{"formula": "bismuth gallium nitride BiGaN2", "sg": "P4/mmm", "xc": "WC", "computed E_gap [eV]": 0.00}
{"formula": "manganese hafnium oxide MnHfO3", "sg": "R3c", "case": "ε_biax = +1.5% in the (0001) plane, all other strains zero", "xc": "GGA-PBE", "mean NN distance [Å]": 2.084, "shortest Hf–neighbor distance in the first coordination shell [Å]": 2.072, "distance from hafnium to the furthest atom in its first coordination sphere [Å]": 2.165}
{"formula": "ZrCl4", "sg": "P2/c", "case": "-1.2% uniaxial strain along [100]", "xc": "PBE+D3(BJ)", "distance from zirconium to the furthest atom in its first coordination sphere [Å]": 2.680, "average lateral strain [%]": 0.351}
{"formula": "intermetallic Ru3IrCo3", "sg": "P3m1", "xc": "GGA-PBE", "total magnetic moment per atom [μ_B/atom]": 0.64}
{"formula": "calcium hydride chloride", "sg": "P6_3/mmc", "expt.": "CaHCl (P4/nmm): volume 16.96 Å³/atom (diffraction)", "xc": "PET-OMAD-S (machine-learned potential)", "cell volume per atom [Å3/atom]": 16.4}
{"formula": "beta-silicon nitride", "case": "(0001)-plane biaxial strain: +2.4%", "expt.": "unstrained Si3N4 (Fd-3m): band gap 4.85 eV (powder, soft X-ray emission and absorption)", "xc": "HSE06@PBE", "computed minimum direct energy gap [eV]": 5.937}
{"formula": "intermetallic Pt3Zn3Sn2", "sg": "Pm", "case": "uniaxial strain ∥ [010]: +0.8%", "xc": "GGA-PBE", "computed E_gap [eV]": 0.00}
{"formula": "ordered Cd0.5Zn0.5S0.5Se0.5", "sg": "P3m1", "case": "(0001)-plane biaxial strain: -1.2%", "xc": "Stillinger-Weber (force field)", "frequency of the lowest Γ-point optical mode (negative values denote imaginary frequencies) [1/cm]": 89.72}
{"formula": "rock-salt sodium bromide", "sg": "Fm-3m", "expt.": "band gap 7.4 eV", "xc": "HSE06@PBE", "computed minimum direct energy gap [eV]": 5.310}
{"formula": "barium copper ruthenium arsenide BaCuRuAs2", "sg": "I-4m2", "case": "(001)-plane biaxial strain: +1.5%", "xc": "GGA-PBE", "density of states N(E) averaged over approximately EF ± 0.2 eV [states/eV per atom]": 0.729, "total energy per atom referenced to zero strain [meV per atom]": 2.558, "mean in-plane normal stress in the tension-positive convention [GPa]": 1.331}
{"formula": "YScTa2O8", "sg": "P2", "case": "+1.6% biaxial strain in the (001) plane, other dimensions held", "xc": "GGA-PBEsol", "total energy per atom referenced to zero strain [meV per atom]": 6.095, "mean in-plane normal stress in the tension-positive convention [GPa]": 5.402}
{"formula": "ilmenite-type manganese metagermanate", "case": "[0001] axis strained by +2%, remaining dimensions unchanged", "xc": "GGA-PBEsol", "me* [m0]": 0.30}
{"formula": "ZrTi3O8", "sg": "P2/m", "case": "-1.5% biaxial strain in the (100) plane", "xc": "GGA-PBEsol", "directionally averaged hole effective mass (harmonic mean) [m0]": 2.798}
{"formula": "gallium(III) nitride", "expt.": "highest zone-centre phonon 692 cm⁻¹ (300 K, inelastic x-ray scattering)", "xc": "Stillinger-Weber (force field)", "remark": "without LO-TO splitting", "top zone-centre optical mode [1/cm]": 867}
{"formula": "tantalum tin sulfide TaSnS4", "sg": "P-3m1", "xc": "r2SCAN+D3(BJ)", "cell volume per atom [Å3/atom]": 21.0}
{"formula": "lutetium gallium aluminum oxide LuGa2AlO6", "sg": "Cm", "xc": "MACE-MPA-0+D3(BJ) (machine-learned potential)", "cell volume per atom [Å3/atom]": 11.7}
{"formula": "Ga5N2As3", "sg": "I-4m2", "xc": "GGA-PBE", "computed E_gap [eV]": 0.00}
{"formula": "magnesium vanadium nitride Mg4VN4", "sg": "P-43m", "xc": "optB88-vdW", "computed E_gap [eV]": 0.00}
{"formula": "titanium vanadium oxide TiVO4", "sg": "I-4m2", "case": "starting structure Pmn2_1", "xc": "GGA-PBE", "total magnetic moment per atom [μ_B/atom]": 0.16}
{"formula": "InGaN2", "sg": "P3m1", "case": "+1.2% biaxial strain in the (0001) plane", "expt.": "In0.5Ga0.5N (alloy, wurtzite, P63mc): band gap 1.75 eV (film, 295 K, optical absorption)", "xc": "HSE06@PBE", "computed minimum direct energy gap [eV]": 1.252}
{"formula": "Ba2CaSn3O9", "sg": "P4/mmm", "xc": "GGA-PBE", "mass density [g/cm3]": 6.322, "mean NN distance [Å]": 2.232, "unit-cell parameter a [Å]": 4.148, "lattice constant c [Å]": 12.44, "average distance from the Sn site to its 6 nearest neighbors [Å]": 2.074}
{"formula": "BiSbSe3", "case": "nanosheet", "xc": "RPBE", "ΔHf [eV/atom]": -0.28}
{"formula": "VGeSi", "sg": "F222", "case": "ε_biax = +2.4% in the (010) plane, all other strains zero", "xc": "GGA-PBE", "mean NN distance [Å]": 2.581, "shortest Ge–neighbor distance in the first coordination shell [Å]": 2.574, "distance from germanium to the furthest atom in its first coordination sphere [Å]": 2.794}
{"formula": "chromium molybdenum oxide Cr2MoO9", "sg": "Cmmm", "xc": "PBE+rVV10L", "remark": "doubtful: it includes the strain energy of another functional's geometry", "ΔHf [eV/atom]": -1.46}